Calculated properties

revTPSS predicts that HgGa5 in P-6m2 has a volume of 18.7 Å³/atom.
MACE-MPA-0 (machine-learned potential) predicts that infinite-layer CaCuO₂ (ε_biax = +1.2% in the (001) plane) has a volume of 12.3 Å³/atom.
PBEsol predicts that AuAg3 in P-6m2 has a density of states within about 0.2 eV of the Fermi level of 0.281 states/eV per atom and a mean Fermi velocity of 12.79 10⁵ m/s.
PBE+D3(BJ) predicts that LiAlBr₄ in Cmmm, no. 65 has a mean electronic relative permittivity of 3.891 and a long-wavelength refractive index (mean over directions) of 1.973.
PBEsol gives ordered Mg₀.₇₅Zn₀.₂₅O in Cmmm, no. 65 (ε_biax = -2% in the (001) plane) a volume of 9.2 Å³/atom.
PBE predicts that Ba2LaFe3O9 in P-3m1 (at 2.5 GPa) has a net magnetic moment of 0.67 μB/atom.
PBE gives Pt₂O in P3̄m1, no. 164 a density of 16.47 g/cm³, a mean distance to the nearest neighbour of 2.343 Å, a lattice constant a of 3.475 Å, a lattice constant c of 3.915 Å and a mean distance from the Pt site to its 3 nearest neighbours of 2.343 Å.
PET-OMAD-S (machine-learned potential) gives ScGaO3 in R32 (at 16 GPa) a volume of 9.9 Å³/atom.
LDA gives hcp Y a volume of 30.1 Å³/atom. When it is measured, the volume is 33.18 Å³/atom (diffraction).
r2SCAN gives LiAg₂Ge in Fm3̄m, no. 225 a volume of 16.1 Å³/atom. When LiAg2Ge (Fm-3m) is measured, the volume is 15.82 Å³/atom (diffraction).
LDA predicts that cubic PbTiO₃ (starting from the Pm-3m structure) has a formation energy of -2.57 eV/atom. Experiment gives PbTiO3 (distorted CaTiO3 type, P4mm) a formation enthalpy of -2.485 eV/atom (298 K).
PBEsol predicts that AuGaS₂ in R3̄m, no. 166 has a mean electron effective mass of 0.24 m_e.
PBEsol predicts that ordered MnS₀.₅Se₀.₅ in P3m1, no. 156 (remark: not the ground state) has a volume of 23.0 Å³/atom.
WC gives BaTiO3 in C2221 (+1.5% uniaxial strain along [001], other dimensions held) a hole mass (harmonic mean over directions) of 1.816 m_e.
optB88-vdW gives ordered Ga₀.₁₂₅Al₀.₈₇₅As₀.₅Sb₀.₅ in Cm, no. 8 (under biaxial strain of +3% in the (100) plane, other dimensions fixed) a hole mass (harmonic mean over directions) of 0.146 m_e.
PET-OMat-S (machine-learned potential) predicts that MgMnZnN3 in Cc (-1.2% biaxial strain in the (100) plane) has an energy relative to the unstrained cell of 2.337 meV/atom and a mean in-plane stress, positive in tension of -2.625 GPa.